First-principles data

LiSbSe2 (space group Cm); PET-OMAD-S+D3(BJ) (machine-learned potential); ΔHf: -0.6 eV atom⁻¹
zincblende AlSb; PW91; average volume per atom: 30 A^3/atom; vs experimental value: volume 28.86 Å³/atom (diffraction)
cubic CsPbBr3 (space group Pm-3m), -2% biaxial strain in the (111) plane; AM05; elastic strain energy: 2.158 meV/atom; average in-plane stress (tensile positive): -0.399 GPa
Pb4SSe2Te (space group R3m), +0.5% equibiaxial strain in (0001); DFT (PBE); average volume per atom: 31 A^3/atom